compound; symmetry; system; theory; calculated VBM–CBM gap [eV]; expt.
YGaN2; R-3m, #166; -; r²SCAN0; 3.59; -
Pt3TiTeSe7; Cm, #8; +1.6% (001) biaxial strain; HSE06+D3(BJ); 0.00; -
CoNi2; Cmcm, #63; -; LDA (VWN); 0.00; -
MgTaAu6; P4/mmm, #123; -2.4% (100) biaxial strain; HSE06; 0.00; -
Pb3SeTe2; Cmmm, #65; under 2 GPa pressure; r2SCAN; 0.00; -
stannite-type Cu2HgGeS4; -; +2% uniaxial strain parallel to [100]; MVS; 0.84; unstrained Cu2HgGeS4 (high-temperature orthorhombic, Pmn21): band gap 1.6 eV
LaNi2AsN; Cmcm, #63; -; LDA (VWN); 0.00; band gap 0 eV (metallic, no gap)
Fe2CoAlC; P4/mmm, #123; under 1.5 GPa pressure; HSE06; 0.00; -
Ag2CuSn9; C2/m, #12; -; HISS+SOC; 0.00; -
SrPbCu4O6; C2/m, #12; -4.5% uniaxial strain parallel to [100]; HSE06; 0.00; -
YGe2; I41/amd, #141; -2% (001) biaxial strain; r2SCAN; 0.00; unstrained YGe2 (Cc (tetragonal), I41/amd): band gap 0 eV (a metal, no gap)
chalcopyrite CuAlTe2; -; -; HSE06; 2.20; band gap 2.06 eV (chalcopyrite, 300 K)
Mg2Sc2Pt3; R-3m, #166; +3% (0001) biaxial strain; HSE06; 0.00; -
Mn4HgO5; I4/m; no spin; rSCAN; 0.00; -
SrGeOSe2; P212121; -; CAM-B3LYP; 6.20; band gap 3.16 eV (UV-vis diffuse reflectance)
Ti2RuSi2; P4/mbm, #127; -1.6% uniaxial strain parallel to [100]; PBEsol; 0.00; -
MoZn7; Fm-3m, #225; -; r2SCAN; 0.00; -
NbPt3; Pmmn; +0.5% biaxial strain in the (100) plane; TM; 0.00; -
C20H8F2Mn2O8S2; P-1; -; DD-RSH-CAM+SOC; 4.98; -
LaZrPd6; P4/mmm, #123; +1.5% [100] uniaxial strain, lateral dimensions fixed; r2SCAN; 0.00; -
InGa7Se7S; P3m1, #156; -; PBEsol+D3; 0.81; -
MgZn4STe4; I-4m2, #119; +1.5% uniaxial strain parallel to [110]; HSE06; 2.19; -
CSe2; Cmce, #64; -; LDA; 1.25; -
CoRu2Au; P4/mmm; -; WC; 0.00; -